Computed values

- hexagonal ordered W0.5Mo0.5S2 (space group P-6m2): PBE+D3(BJ) calculated band gap 0.81 eV [experiment: W0.5Mo0.5S2 (alloy, P63/mmc): band gap = 1.4 eV (photoluminescence at ambient conditions)]